HSEsol gives Hf2S3Te (Pm) a calculated energy band gap of 0.4 eV.

evGW0@PBEsol predicts that copper aluminum chloride (CuAlCl4) (C2) has a calculated energy band gap of 5.5 eV. In experiments on CuAlCl4 (P-42c), the optical gap is 4.39 eV (powder, diffuse reflectance).

HSE12 predicts that rubidium magnesium indium fluoride (RbMgInF4) (I4mm) has a calculated energy band gap of 4.4 eV.

DFT-LDA predicts that sodium aluminum gallium sulfide (Na2AlGaS4) (I-4) has a calculated energy band gap of 3.0 eV.

optB86b-vdW predicts that CSi7 (Cm) has a calculated energy band gap of 0.0 eV.

GW (G0W0@r²SCAN) predicts that CdZn3STe3 (Amm2) has a calculated energy band gap of 1.8 eV.

HSE06 hybrid DFT predicts that tantalum ruthenium phosphide (TaRuP) (F-43m) (on the lattice of TaRuAs) has a calculated energy band gap of 1.3 eV.

r2SCAN meta-GGA gives rubidium sodium gold arsenide (RbNaAuAs) (Ama2) a calculated energy band gap of 1.2 eV.

v2-sregTM gives cesium magnesium hydride (Cs2MgH4) (I4/mmm) (-0.8% uniaxial strain along [100]) a calculated energy band gap of 3.0 eV.

TASK gives TiSc2SiC (P4/mmm) (on the lattice of Sc2TiGaC) a calculated energy band gap of 0.0 eV.

HSE06 hybrid DFT predicts that hafnium zirconium oxide (HfZrO4) (Pmn2_1) (+3% uniaxial strain along [100]) has a calculated energy band gap of 5.0 eV.

HISS gives Be2CuAlTe4 (I-42m) a calculated energy band gap of 2.7 eV.

TM predicts that lead tin oxide (Pb3SnO6) (R-3) (+1% uniaxial strain along [11-20]) has a calculated energy band gap of 1.0 eV.

HSE06 hybrid DFT gives intermetallic Ti2RhAl8 (P4/mmm) a calculated energy band gap of 0.0 eV.

RS-DDH predicts that cadmium zirconium oxide (Cd6ZrO8) (Fm-3m) has a calculated energy band gap of 1.9 eV.

DFT (PBEsol) gives cobalt aluminum germanide (Co2AlGe2) (P-3m1) (+2% biaxial strain in the (0001) plane) a calculated energy band gap of 0.0 eV.